DFT results

- rock-salt VC (space group No. 225): LDA volume 8.6 Å³ per atom [expt.: volume = 9.14 Å³/atom (diffraction)]